Calculated properties

Formula, Symmetry, System, Theory, Remark, Result, observed
Ga2Al3O8, C2/m, -, MACE-MPA-0 (machine-learned potential), -, volume 10 Å3/atom, -
HfSn2GeO8, C2/m, -, HSE06, -, theoretical energy band gap 3.8 eV, -
NiAuPb2, P-3m1, -, N12-SX, -, "near-Fermi-level density of states (DOS, window half-width ≈ 0.2 eV) 0.412 states/eV per atom; Fermi-surface average of v_F 9.679 10⁵ m/s", -
MgO, P4_2/mnm, "-1.5% uniaxial strain along [110], other dimensions held", HSE06+BSE, -, RI at 589 nm (incl. excitons) 1.813, unstrained MgO (Fm-3m): refractive index = 1.736 (mean index)
Co2PtNiAl2, P4mm, -, r2SCAN, -, formation energy per atom -0.4 eV/atom, -
δ′-Ti2N, -, -3% biaxial strain in the (100) plane, GFN1-xTB (tight binding), without LO-TO splitting, ω_max(Γ) 391 cm⁻¹, -
TiSiC2, P-4m2, "+2.4% uniaxial strain along [100], other dimensions held", HSE06, -, theoretical lowest direct band-gap energy E_dir 1.706 eV, -
Ca3Se2Te, P-3m1, at 1 GPa, PET-OMAD-S (machine-learned potential), without LO-TO splitting, ω_max(Γ) 251 cm⁻¹, -
LaAgGa2Al, I-4m2, -, PBEsol, -, "C33 154.3 GPa; C44 64.56 GPa; directionally averaged bare plasma frequency 3.853 eV; bare in-plane plasma frequency ω_p,ab 4.258 eV; c-axis Drude plasma frequency 2.876 eV; orientationally averaged ρλ figure of merit 23.06 10⁻¹⁶ Ω m²", -
MgCdCu4O6, Pmm2, -, PBEsol, -, polycrystalline transverse sound velocity 2.522 km s⁻¹; θ_D^el 380.5 K, -
InGa2AlSb4, Amm2, -, MS-B86bl, doubtful: the gap is so narrow that the bands may be crossed or inverted, theoretical energy band gap 0.1 eV, -
BeGePAs, I2_12_12_1, on the lattice of BeSnPAs, HSE06, -, theoretical lowest direct band-gap energy E_dir 1.965 eV, -
ZrV2S4Se2, P-3m1, -1.5% biaxial strain in the (0001) plane, r²SCAN+rVV10, -, total magnetic moment per atom 0.2 μB/atom, -
Cu3Sn2, C2/m, -, PET-OMAD-S (machine-learned potential), -, formation energy per atom 0.1 eV/atom, -
KIrS2, P3m1, -, rSCAN, -, theoretical energy band gap 1.3 eV, -
Ga2Al2N3P, P3m1, +0.8% uniaxial strain along [1-100], HSE06, -, "near-Fermi-level density of states (DOS, window half-width ≈ 0.2 eV) 0.032 states/eV per atom", -
CaSn2Te3, P-3m1, -, PET-MAD-S 1.6 (machine-learned potential), -, volume 33 Å3/atom, -
Ga2AlSbAs2, Cm, -, HSE06, -, theoretical energy band gap 1.4 eV, -
Ta2Nb7, C2/m, +1% biaxial strain in the (100) plane, HSE06, -, "near-Fermi-level density of states (DOS, window half-width ≈ 0.2 eV) 1.147 states/eV per atom; strain energy per atom 2.009 meV atom⁻¹; ⟨σ_∥⟩ (tension positive) 1.059 GPa", -
CaF2, Fm-3m, -, r²SCAN+D4, -, volume 13 Å3/atom, volume = 13.59 Å³/atom (diffraction)
HfNiP, P-6m2, +2.4% biaxial strain in the (0001) plane, HSE06, -, "near-Fermi-level density of states (DOS, window half-width ≈ 0.2 eV) 0.439 states/eV per atom; Fermi-surface average of v_F 5.202 10⁵ m/s; strain energy per atom 22.18 meV atom⁻¹; ⟨σ_∥⟩ (tension positive) 9.730 GPa", -
HgPbSe2, P-4m2, +2% biaxial strain in the (110) plane, LDA, -, strain energy per atom 1.121 meV atom⁻¹; ⟨σ_∥⟩ (tension positive) 0.268 GPa, -
NbW4Mo, C2/m, -, PBEsol, -, "near-Fermi-level density of states (DOS, window half-width ≈ 0.2 eV) 0.405 states/eV per atom", -
Rb2CrF4, I4/mmm, -, PBEsol, -, formation energy per atom -2.5 eV/atom, -